DFT results

Crystal  Symmetry  System  experiment  Method  Cell volume per atom [A^3/atom]
Au₃MoP₂  Pm  -  -  r2SCAN+rVV10  16.1
CoGaTaS5  R3m  -  -  r2SCAN+rVV10  18.3
Ni₂SiTa  Cmcm  -  -  r²SCAN  12.6
AcCuO₂  R3̄m  -  -  r2SCAN+rVV10  19.6
Nb3Pd4C3  P3  -  -  r²SCAN  12.9
Ag4P3  P-1  -  -  r2SCAN+rVV10  18.3
Mg2Al4ZrSiN8  P1  -  -  r²SCAN  11.3
CCrMnTi  P4/nmm  -  -  r²SCAN  12.0
Lu₂O₅Zn₂  P6₃/mmc  -  -  r²SCAN  13.5
GdIn₂O₄  P2₁/m  -  -  r²SCAN  14.9
Ag2HfGeO5  P-1  -  -  r²SCAN  16.2
BiCuNi2O6  C2/m  -  -  r2SCAN+U+rVV10  11.3
SSbSeTl  P2₁/m  -  -  vdW-DF3-opt2  27.6
O₅SnZn₄  Pbca  -  -  r2SCAN+rVV10  13.3
WC-type tantalum arsenide  -  -  -  r²SCAN  17.4
AgS₂Sc  I4₁md  -  -  r²SCAN  19.7
yttrium scandate  R3c  -  -  r²SCAN  12.8
LiCaCuGeSe4  I-4  -  -  r²SCAN  23.4
Al₂BiSb  P4̄m2  -  -  r2SCAN+rVV10  30.5
P₂₀Pt₉Si  P2₁/c  -  -  r2SCAN+rVV10  15.6
molybdenum oxydichloride  C2/m  -  -  r2SCAN+rVV10  18.9
BaSb₂V₂  P2₁/m  -  -  r²SCAN  27.7
Ag₂CaO₄V  P1̄  no spin  -  r2SCAN+U  14.2
Hf₂O₆PbSr  Pmn2₁  -  -  r²SCAN  13.8
O₄SbSeV  P2₁  -  -  r2SCAN+U+rVV10  13.8
Al2RhO5  P21/c  -  -  r²SCAN  9.2
CuFe₂Hf₅  Cm  -  -  r²SCAN  17.8
Au2GaSi2  P-3m1  -  -  r²SCAN  21.0
aluminum orthoborate  Pna2₁  -  AlBO3 (R-3c): volume = 7.91 Å³/atom (diffraction)  r²SCAN  8.2
NiZrWN4  P2/c  -  -  r²SCAN  12.2
Ga₂S₅Ti  P2₁/m  -  -  r2SCAN+rVV10  20.9
CoPd₃S  R3̄c  -  -  GGA-PBEsol  13.3